{"formula": "CuAl3As2Se2", "sg": "P-4m2", "xc": "HSE06", "computed minimum vertical band gap [eV]": 2.072}
{"formula": "RbAgS", "sg": "P-6m2", "xc": "r2SCANh", "computed minimum vertical band gap [eV]": 1.341}
{"formula": "Cd2Si2P3Bi", "sg": "C2", "xc": "HISS", "computed minimum vertical band gap [eV]": 1.460}
{"formula": "zinc orthovanadate (Zn3V2O8)", "sg": "P-1", "xc": "OFR2", "computed minimum vertical band gap [eV]": 2.844, "measured": "Zn3V2O8 (Cmce): band gap 2.96 eV (powder, UV-vis absorption edge with integrating sphere)"}
{"formula": "Li2AlGaI8", "sg": "C2", "case": "-0.75% uniaxial strain along [001]", "xc": "DD-PBE0", "computed minimum vertical band gap [eV]": 4.878}
{"formula": "MoSTe", "sg": "R3m", "case": "-1% (0001) biaxial strain", "xc": "evGW0@r2SCAN", "computed minimum vertical band gap [eV]": 1.976}
{"formula": "Pb4SnS3Se2", "sg": "Imm2", "case": "-1% biaxial strain in the (100) plane", "xc": "evGW@r2SCAN", "computed minimum vertical band gap [eV]": 0.254}
{"formula": "NaAgAl2S4", "sg": "I-4", "case": "+1% biaxial strain in the (001) plane", "xc": "PBEsol+D3(BJ)", "computed minimum vertical band gap [eV]": 2.471}